First-principles data

B2 CoAl in Pm-3m, +3% uniaxial strain along [111] by GGA-PBE => mean atomic volume 11.9 Å^3/atom
In4NPAs2 in P1, P1 order with 58% unlike pairs by AM05 => mean atomic volume 24.5 Å^3/atom
B2 NiGa by r²SCAN => mean atomic volume 11.9 Å^3/atom [expt.: volume 12.02 Å³/atom (diffraction)]
FeZn13 in C2/m by AM05 => mean atomic volume 13.3 Å^3/atom [expt.: volume 14.66 Å³/atom (293 K, diffraction)]